{"formula": "YScTaNbO8", "sg": "P2", "xc": "HSE06", "theoretical band gap [eV]": 5.3}
{"formula": "TaNbS2F4", "sg": "P4/mmm", "xc": "revPBE", "electronic density of states near the Fermi level (within about 0.2 eV) [states/eV per atom]": 0.443}
{"formula": "W2Pt", "sg": "Fm-3m, No. 225", "case": "keeping the W2Ni lattice", "xc": "SevenNet-l3i5 (machine-learned potential)", "frequency of the lowest Γ-point optical mode (negative values denote imaginary frequencies) [cm^-1]": 167.0}
{"formula": "1T-tantalum(IV) sulfide", "sg": "P-3m1, No. 164", "xc": "LDA", "remark": "without LO-TO splitting", "highest-frequency Γ mode without LO–TO splitting [cm^-1]": 383, "lab value": "TaS2 (2H, P63/mmc): highest zone-centre phonon 404 cm⁻¹ (single crystal, 300 K, Raman spectroscopy)"}
{"formula": "YNbC2", "sg": "R-3m", "xc": "r2SCAN+SOC", "E_form [eV atom⁻¹]": -0.6}
{"formula": "Bh CoPt", "sg": "P-6m2, No. 187", "case": "under 8 GPa pressure", "xc": "LDA", "electronic density of states near the Fermi level (within about 0.2 eV) [states/eV per atom]": 0.967, "mean Fermi velocity ⟨vF⟩ [10⁵ m/s]": 3.764, "spin polarisation of the electronic states near the Fermi level [%]": -61.22, "largest local magnetic moment (spin contribution) [μ_B]": 1.809, "lab value": "CoPt (CuAuI type, P4/mmm) at ambient pressure: ordered moment 1.6 μB (for Co, ordered)"}
{"formula": "ordered In0.5Ga0.25Al0.25Sb", "sg": "P-4m2, No. 115", "case": "under biaxial strain of -1.2% in the (001) plane", "xc": "PBEsol", "unit-cell parameter a [angstrom]": 4.423, "lattice parameter c [angstrom]": 12.80, "density ρ [g/cm3]": 5.395, "average nearest-neighbor distance ⟨dNN⟩ [angstrom]": 2.699, "shortest In–X distance (X in the first shell) [angstrom]": 2.791, "longest center-to-vertex distance in the In coordination polyhedron [angstrom]": 2.794}
{"formula": "Nb2Mo2CN3", "sg": "P2/m", "case": "+2% uniaxial strain along [010], other dimensions held", "xc": "SevenNet-0 (machine-learned potential)", "energy relative to the unstrained structure [meV atom⁻¹]": 3.694, "uniaxial stress (+ tensile, − compressive) [GPa]": 5.503}
{"formula": "Ge2SiC", "sg": "P-4m2", "xc": "PBEsol+D3(BJ)", "theoretical band gap [eV]": 0.0}
{"formula": "NdNi2Ge2", "sg": "I4/mmm", "xc": "PBEsol", "magnetic moment per atom [μ_B/atom]": 0.7}
{"formula": "NaLiSiH6", "sg": "F-43m, No. 216", "xc": "PBEsol+D3(BJ)", "hole effective mass (harmonic mean over directions) [m0]": 0.611, "polycrystalline shear modulus in the Voigt-Reuss-Hill approximation [GPa]": 25.89, "E_VRH [GPa]": 62.91, "elastic stiffness constant C11 [GPa]": 76.21, "elastic stiffness constant C12 [GPa]": 17.04}
{"formula": "GaBNP", "sg": "P3m1, No. 156", "case": "under 15 GPa pressure", "xc": "PBE", "frequency of the lowest Γ-point optical mode (negative values denote imaginary frequencies) [cm^-1]": 151.1}
{"formula": "Ge4SiC3", "sg": "P3m1, No. 156", "xc": "r2SCAN", "electronic density of states near the Fermi level (within about 0.2 eV) [states/eV per atom]": 0.165}
{"formula": "CdF2", "case": "sheet", "xc": "PBEsol", "average electron effective mass [m0]": 0.55}
{"formula": "SrFe2P4O14", "sg": "P-1", "case": "no spin", "xc": "LDA+U", "remark": "doubtful: it includes the strain energy of another functional's geometry", "E − EFM (reference started ferromagnetic) [meV per Fe atom]": 2278}
{"formula": "PdPtSbNa", "sg": "P3m1, No. 156", "xc": "PBEsol", "remark": "doubtful: it includes the strain energy of another functional's geometry", "E_form [eV atom⁻¹]": -0.1}